[Stillinger-Weber (force field)] Cd1 Hg2 Se2 Te3 Zn2 (Cm, monoclinic): shear modulus (Hill average) = 21.04 GPa, Young's modulus (Hill average) = 55.69 GPa, highest zone-centre vibration of the computed cell = 291.8 cm⁻¹, energy of mixing from Cd3Hg2Se2Te3 and Zn3Hg2Se2Te3 in the Cm structure = 1.715 meV/atom, Poisson's ratio (Hill average) = 0.323, longitudinal speed of sound in a polycrystal = 3.459 km/s
[GGA-PBEsol] ZnN6 (C2): shear modulus (Hill average) = 7.43 GPa, Young's modulus (Hill average) = 19.41 GPa, Poisson's ratio (Hill average) = 0.307
[PET-OMAD-S (machine-learned potential)] Cu2InAlTe4 (I-42m): shear modulus (Hill average) = 20.46 GPa, Young's modulus (Hill average) = 54.22 GPa, elastic constant C11 = 68.38 GPa, elastic constant C12 = 43.99 GPa, elastic constant C13 = 43.13 GPa, elastic constant C33 = 67.85 GPa
[PET-OMat-S (machine-learned potential)] Al4 Co4 Rh2 Ru2 Ta3 Ti1 (Fmm2, orthorhombic): shear modulus (Hill average) = 74.15 GPa, Young's modulus (Hill average) = 198.1 GPa, highest zone-centre vibration of the computed cell = 332.2 cm⁻¹, energy of mixing from Ti2RuRhCo2Al2 and Ta2RuRhCo2Al2 in the P-4m2 structure = 0.880 meV/atom, Poisson's ratio (Hill average) = 0.336, longitudinal speed of sound in a polycrystal = 5.494 km/s
[PET-MAD-S 1.6 (machine-learned potential)] C1 Mo2 Si1 (P-6m2, hexagonal): shear modulus (Hill average) = 137.4 GPa, Young's modulus (Hill average) = 349.2 GPa, elastic constant C11 = 401.2 GPa, elastic constant C12 = 128.1 GPa, elastic constant C13 = 205.4 GPa, elastic constant C33 = 415.7 GPa
[PET-OMat-S (machine-learned potential)] In4 La1 Pd1 (Cmcm, orthorhombic): shear modulus (Hill average) = 27.40 GPa, Young's modulus (Hill average) = 71.85 GPa, Poisson's ratio (Hill average) = 0.311, longitudinal speed of sound in a polycrystal = 3.558 km/s, transverse speed of sound in a polycrystal = 1.863 km/s, elastic Debye temperature = 213.0 K
[PET-OMat-S (machine-learned potential)] Ba2AgCu (R3m): shear modulus (Hill average) = 6.75 GPa, Young's modulus (Hill average) = 16.51 GPa, elastic constant C11 = 38.94 GPa, elastic constant C12 = 15.32 GPa, elastic constant C13 = 2.03 GPa, elastic constant C33 = 6.87 GPa
[SevenNet-0 (machine-learned potential)] Cd1 Pb2 Sn1 Te4 (P2/m, monoclinic): shear modulus (Hill average) = 17.00 GPa, Young's modulus (Hill average) = 44.36 GPa, Poisson's ratio (Hill average) = 0.305
[SevenNet-0 (machine-learned potential)] B1 Ir4 Mg2 Sc2 (I4/mmm, tetragonal): shear modulus (Hill average) = 35.79 GPa, Young's modulus (Hill average) = 100.5 GPa, elastic constant C11 = 257.0 GPa, elastic constant C12 = 114.0 GPa, elastic constant C13 = 145.7 GPa, elastic constant C33 = 254.4 GPa
[PET-MAD-S 1.6 (machine-learned potential)] CuZn3Ga (Cmcm): shear modulus (Hill average) = 42.37 GPa, Young's modulus (Hill average) = 109.4 GPa, Poisson's ratio (Hill average) = 0.291, longitudinal speed of sound in a polycrystal = 4.341 km/s, transverse speed of sound in a polycrystal = 2.357 km/s, elastic Debye temperature = 322.2 K
[MACE-MPA-0 (machine-learned potential)] In2Hf2O7 (C2/m) (remark: doubtful: the cell is unstable against strain in DFT): shear modulus (Hill average) = 27.79 GPa, Young's modulus (Hill average) = 76.39 GPa, Poisson's ratio (Hill average) = 0.375, longitudinal speed of sound in a polycrystal = 4.528 km/s, transverse speed of sound in a polycrystal = 2.028 km/s, elastic Debye temperature = 272.5 K
[SevenNet-l3i5 (machine-learned potential)] Hf3Zr3TiN7 (I4mm): shear modulus (Hill average) = 122.0 GPa, Young's modulus (Hill average) = 315.4 GPa, elastic constant C11 = 409.2 GPa, elastic constant C12 = 214.8 GPa, elastic constant C13 = 139.5 GPa, elastic constant C33 = 471.8 GPa
[MACE-MPA-0 (machine-learned potential)] Co1 Ni2 Pt1 Si5 (P3m1, trigonal): shear modulus (Hill average) = 40.11 GPa, Young's modulus (Hill average) = 111.1 GPa, elastic constant C11 = 221.1 GPa, elastic constant C12 = 150.0 GPa, elastic constant C13 = 124.8 GPa, elastic constant C33 = 211.2 GPa
[GGA-PBEsol] marcasite-type PtBi2: shear modulus (Hill average) = 29.59 GPa, Young's modulus (Hill average) = 80.13 GPa, Poisson's ratio (Hill average) = 0.354, longitudinal speed of sound in a polycrystal = 3.188 km/s, transverse speed of sound in a polycrystal = 1.516 km/s, elastic Debye temperature = 170.6 K; vs measured: PtBi2 (cubic beta phase, Pa-3): Debye temperature 199 K (single crystal, calorimetric, relaxation calorimetry)
[HSE] As2 Ge2 Mg2 P1 Sb1 (C2, monoclinic): shear modulus (Hill average) = 28.39 GPa, Young's modulus (Hill average) = 73.39 GPa, energy of mixing from Mg2Ge2PAs3 and Mg2Ge2PSb3 in the C2 structure = 7.247 meV/atom, Poisson's ratio (Hill average) = 0.292, longitudinal speed of sound in a polycrystal = 4.882 km/s, transverse speed of sound in a polycrystal = 2.644 km/s
[PET-OMat-S (machine-learned potential)] Co1 Cr1 V2 (P4/mmm, tetragonal): shear modulus (Hill average) = 69.68 GPa, Young's modulus (Hill average) = 187.4 GPa, elastic constant C11 = 308.8 GPa, elastic constant C12 = 157.3 GPa, elastic constant C13 = 139.1 GPa, elastic constant C33 = 325.7 GPa
[SevenNet-0 (machine-learned potential)] Bi2 In4 S7 Se1 (Cm, monoclinic): shear modulus (Hill average) = 8.97 GPa, Young's modulus (Hill average) = 25.36 GPa, highest zone-centre vibration of the computed cell = 242.1 cm⁻¹, Poisson's ratio (Hill average) = 0.414, longitudinal speed of sound in a polycrystal = 3.442 km/s, transverse speed of sound in a polycrystal = 1.320 km/s
[PET-OMat-S+D3(BJ) (machine-learned potential)] Al4 As2 Ga1 N3 (P1, triclinic): shear modulus (Hill average) = 71.72 GPa, Young's modulus (Hill average) = 180.1 GPa, highest zone-centre vibration of the computed cell = 633.3 cm⁻¹, energy of mixing from Ga5N3As2 and Al5N3As2 in the C2 structure = 17.68 meV/atom, Poisson's ratio (Hill average) = 0.256, Vickers hardness (empirical estimate) = 10.83 GPa
[PET-OMat-S (machine-learned potential)] Sn2 Sr1 Te3 (P-3m1, trigonal): shear modulus (Hill average) = 21.90 GPa, Young's modulus (Hill average) = 54.73 GPa, elastic constant C11 = 62.90 GPa, elastic constant C12 = 17.01 GPa, elastic constant C13 = 28.01 GPa, elastic constant C33 = 56.12 GPa
[GGA-PBEsol] Cd2 Hg1 Te3 (Cmc2_1, orthorhombic): shear modulus (Hill average) = 13.74 GPa, Young's modulus (Hill average) = 37.12 GPa, energy of mixing from CdTe and HgTe in the P63mc structure = 3.660 meV/atom, Poisson's ratio (Hill average) = 0.351, longitudinal speed of sound in a polycrystal = 3.031 km/s, transverse speed of sound in a polycrystal = 1.453 km/s
[Stillinger-Weber (force field)] Cd5 S1 Se4 (I-4, tetragonal): shear modulus (Hill average) = 33.05 GPa, Young's modulus (Hill average) = 82.60 GPa, elastic constant C11 = 94.94 GPa, elastic constant C12 = 33.01 GPa, elastic constant C13 = 36.89 GPa, elastic constant C33 = 91.17 GPa
[EAM (force field)] Ni2Fe2Co2Pd (Pm): shear modulus (Hill average) = 50.50 GPa, Young's modulus (Hill average) = 136.7 GPa, highest zone-centre vibration of the computed cell = 297.9 cm⁻¹, energy of mixing from Ni2Fe2Co3 and Ni2Fe2Pd3 in the R3m structure = 11.86 meV/atom, Poisson's ratio (Hill average) = 0.353, longitudinal speed of sound in a polycrystal = 4.939 km/s
[PET-OMat-S (machine-learned potential)] Ru1 Zn6 (Fm-3m, cubic): shear modulus (Hill average) = 51.39 GPa, Young's modulus (Hill average) = 132.5 GPa, elastic constant C11 = 149.4 GPa, elastic constant C12 = 82.31 GPa, elastic constant C44 = 68.40 GPa, Poisson's ratio (Hill average) = 0.289
[PET-OMAD-S (machine-learned potential)] Pd3Mg (Fmmm): shear modulus (Hill average) = 52.62 GPa, Young's modulus (Hill average) = 141.9 GPa, Poisson's ratio (Hill average) = 0.348, longitudinal speed of sound in a polycrystal = 4.869 km/s, transverse speed of sound in a polycrystal = 2.348 km/s, elastic Debye temperature = 319.0 K